Simulation summary

crystal; space group; case; theory; remark; result; observed
orthorhombic Ni2VTiSi2Ge2; Fmmm; -; r2SCAN; -; DOS near E_F (about ±0.4 eV) 0.576 states/eV per atom; -
orthorhombic Ni2CoMo3Si3; Imm2; -; PBEsol; -; Debye characteristic temperature from elastic data 398.2 K; -
AgTi; -; (101) thin film, approximately 14 Å thick, with Au on the outermost Ag sites; HSEsol; -; calculated energy gap 0.00 eV; -
CsNa2Bi; P-3m1; -; PBEsol; -; formation energy from the elements -0.39 eV per atom; -
Mg2AuGaSe4; I-42m; (100) surface, 14.8 Å film; PBEsol; -; specific surface energy 0.58 J/m²; -
hexagonal Sn3Rh6SrAs; P-6m2; neutral Sr self-interstitial, 33 atoms per supercell, pure elements as reference; MACE-MPA-0 (machine-learned potential); -; defect formation energy 4.10 eV; -
orthorhombic pentaniobium trisilicide; Fmmm; Pd-for-Si substitution (9-fold site), 1 out of 12; HSE06; -; DOS near E_F (about ±0.4 eV) 0.282 states/eV per atom; -
trigonal AlIn3Sc2N6; P31m; Si-for-N substitution (next to 3 In and 1 Sc), 1 out of 18; TASK; -; "total spin magnetic moment of the cell 1 μ_B; largest local spin magnetic moment μ_spin 0.188 μ_B"; -
A15 RhNb3; -; W-for-Nb substitution, 8.33% W-doped; optB88-vdW; -; DOS near E_F (about ±0.4 eV) 0.971 states/eV per atom; -
Cu3Au-type Cu3Pt (111); -; 6.4 Å slab; LDA; doubtful; DOS near E_F (about ±0.2 eV) 0.390 states/eV per atom; -
GeBi2Te4; R-3m; -; r2SCAN+rVV10; -; "a 4.335 Å; c lattice constant 42.08 Å"; a = 4.318, c = 41.259 Å (trigonal, XRD)
InAu; -; (001) thin film, with a thickness of about 13 Å; HSE06; -; workfunction 4.39 eV; -
tetragonal Ga4AgAu3Ba2; P-4m2; neutral antisite Ga on the Au sublattice (5-fold site), 30 atoms per supercell, pure elements as reference; HSE06; doubtful: it includes the strain energy of another functional's geometry; defect formation energy 0.22 eV; -
SrRu2O6; P-31m; (10-11) surface, 6.8 Å film; HSE06; -; calculated minimum direct band gap 0.610 eV; bulk SrRu2O6 (P-31m): band gap 0.4 eV (single crystal, 10 K, Ru L3 RIXS)
orthorhombic Sn2InAu7Sb2; Fmmm; Ag-for-Au substitution (6-fold site), 1 out of 14; PBEsol; -; substitutional energy 0.50 eV; -
orthorhombic lead dioxide (001); Pnma; 11.3 Å slab; PBEsol; -; ionization energy 7.61 eV; -
monoclinic FeMnSi2 (100); P21; 4.4 Å slab; HSE06; -; magnetic moment per atom 1.40 μ_B/atom; -
trigonal AlIn2PAs2; P3m1; neutral P vacancy defect (next to 3 Al and 1 In), 48 atoms per supercell, pure elements as reference; PBEsol; doubtful; defect formation energy 2.97 eV; -
cubic trichromium silicide; Pm-3n; Na-for-Si substitution, 1 out of 8; PET-OMat-S (machine-learned potential); -; substitutional energy 6.86 eV; -
MoAlN2; P3m1; (11-20) surface, 7.5 Å film; r2SCAN+SOC; doubtful: it includes the strain energy of another functional's geometry; specific surface energy 1.24 J/m²; -
tetragonal ordered In0.75Ga0.25As; P-4m2; -; HSE06; -; "calculated maximum bandgap in the neighbourhood of the Fermi energy 0.477 eV; calculated energy gap between occupied and unoccupied states 0.477 eV"; In0.75Ga0.25As (alloy, F-43m): band gap 0.57 eV (12 K, band-to-band photoluminescence peak)
rhombohedral magnesium cyanamide (10-10); R-3m; 6.6 Å slab; r2SCAN+rVV10; -; calculated energy gap 0.00 eV; -
tetragonal MoZr2Ge2 (101); P4/mbm; 9.9 Å slab; r2SCAN; -; workfunction 3.75 eV; -
monoclinic SnCsSb; C2/m; neutral Cs vacancy defect, supercell size: 36 atoms; BEEF-vdW; -; DOS near E_F (about ±0.4 eV) 0.232 states/eV per atom; -